DFT results

Q: What does PBEsol give for InGa3AlP5 (R3m)?
A: The theoretical minimum vertical band gap is 1.058 eV.

Q: What does HISS give for ZnGa2S2Te2 (C2)?
A: The theoretical minimum vertical band gap is 2.150 eV, the G$_H$ is 26.80 GPa, the Hill-averaged Young's modulus is 66.96 GPa, the isotropic Poisson ratio (VRH) is 0.249, the longitudinal sound speed in the polycrystalline material is 4.072 km s⁻¹ and the transverse acoustic velocity v$_T$ in polycrystalline form is 2.353 km s⁻¹.

Task: estimate the r²SCAN result for monoclinic SiO$_2$ (C2).
Answer: theoretical minimum vertical band gap 6.528 eV
Experiment gives SiO2 (P42/mnm) an optical gap of 8.75 eV (single crystal, 290 K, optical absorption threshold).

Q: What does HSE06 give for rhombohedral CdY$_2$SiO$_6$ (R$\bar{3}$)?
A: The theoretical minimum vertical band gap is 5.695 eV.

Task: estimate the GW (G0W0@r2SCAN) result for rhombohedral TiNBr (R$\bar{3}$m).
Answer: theoretical minimum vertical band gap 2.293 eV

Q: What does RS-DDH+SOC give for CsNa2H3 (Immm)?
A: The theoretical minimum vertical band gap is 5.630 eV.

Task: estimate the evGW0@r2SCAN result for Sr2CuInO3Se (P4/nmm).
Answer: theoretical minimum vertical band gap 1.514 eV
When it is measured, the band gap is 1.88 eV (powder, diffuse reflectance).

Task: estimate the HSE06 result for cubic BaZrO$_3$ (Pm$\bar{3}$m) (+1% [001] uniaxial strain).
Answer: theoretical minimum vertical band gap 4.889 eV
In experiments on unstrained BaZrO3 (cubic perovskite, Pm-3m), the smallest direct gap is 5.3 eV (Γ-Γ).

Q: What does PBE0 give for Cs2Ga2As2O (C2/m) (+6.75% shear strain between [100] and [010])?
A: The theoretical minimum vertical band gap is 2.405 eV, the strain energy per atom is 9.007 meV per atom and the shear stress is 1.584 GPa.

Task: estimate the HSE06 result for GaAl4SbAs4 (Imm2) (at 6 GPa).
Answer: theoretical minimum vertical band gap 1.308 eV

Task: estimate the DD-RSH-CAM result for tetragonal Na$_2$RbPS$_4$ (I$\bar{4}$2m).
Answer: theoretical minimum vertical band gap 5.116 eV

Task: estimate the PBEsol result for monoclinic Sc$_2$AlN$_3$ (C2/m).
Answer: theoretical minimum vertical band gap 1.239 eV

Q: What does LDA (VWN) give for trigonal NaIrS$_2$ (P$\bar{3}$m1)?
A: The theoretical minimum vertical band gap is 1.089 eV.

Q: What does HSE06 give for tetragonal AuHg$_2$AlS$_4$ (I$\bar{4}$2m) (at the lattice parameters of AgHg$_2$AlS$_4$)?
A: The theoretical minimum vertical band gap is 0.930 eV.

Q: What does rVV10 give for CTe2 (Pa-3)?
A: The theoretical minimum vertical band gap is 1.153 eV.

Task: estimate the HSE06 result for RbBaBi (P4/nmm).
Answer: theoretical minimum vertical band gap 1.113 eV